Lattice constant a: calculated and measured

MgLaPd (P-62m)
- calculated, r2SCAN meta-GGA: 7.757 Å
- experiment: 7.736 Å (ZrNiAl type)

SrAl2B2O7 (R32)
- calculated, DFT (PBEsol): 4.905 Å
- calculated, r2SCAN meta-GGA: 4.91 Å
- experiment: 4.904 Å (diffraction)

GdNiAl (P-62m)
- calculated, DFT (PBEsol): 6.896 Å
- experiment: 7.013 Å (polycrystal, powder X-ray diffraction)

Li3SH (Pm-3m)
- calculated, DFT (PBEsol): 3.765 Å
- experiment: 3.852 Å (cubic antiperovskite, 300 K, synchrotron powder XRD)

layered LiNbO2
- calculated, HSE06 hybrid DFT: 2.889 Å
- calculated, DFT (PBE): 2.919 Å
- calculated, r2SCAN meta-GGA: 2.903 Å
- experiment: 2.906 Å (hexagonal, X-ray powder diffraction)
- experiment: 2.9 Å (experimental value quoted from earlier work)

B2 SmRh
- calculated, DFT (PBEsol): 3.417 Å
- experiment: 3.466 Å (diffraction)
- experiment: 3.464 Å (CsCl type)

YCr4Al8 (I4/mmm)
- calculated, DFT (PBE): 8.929 Å
- experiment: 8.94 Å (CeMn4Al8 type)

RhSb3 (Im-3)
- calculated, DFT (PBEsol): 9.248 Å
- calculated, r2SCAN meta-GGA: 9.312 Å
- calculated, PBE0: 9.247 Å
- experiment: 9.232 Å (skutterudite, 298 K)
- experiment: 9.229 Å (skutterudite, 300 K, powder XRD Rietveld)

LaN (Fm-3m)
- calculated, DFT-LDA: 5.217 Å
- experiment: 5.295 Å (NaCl type)

CoTiO3 (R-3)
- calculated, DFT-LDA: 4.882 Å
- calculated, PBE0: 5.057 Å
- calculated, r2SCAN meta-GGA: 5.052 Å
- experiment: 5.064 Å (ilmenite, 150 K, neutron powder diffraction)
- experiment: 5.066 Å (ilmenite type, 298 K, X-ray diffraction)

huntite (CaMg3C4O12)
- calculated, HSE06 hybrid DFT: 9.501 Å
- experiment: 9.498 Å (huntite, 299 K, X-ray diffraction)
- experiment: 9.503 Å (diffraction)

L12 VRh3
- calculated, DFT (PBEsol): 3.755 Å
- calculated, r2SCAN meta-GGA: 3.774 Å
- experiment: 3.795 Å (L1_2)
- experiment: 3.784 Å (γ′, Cu3Au type)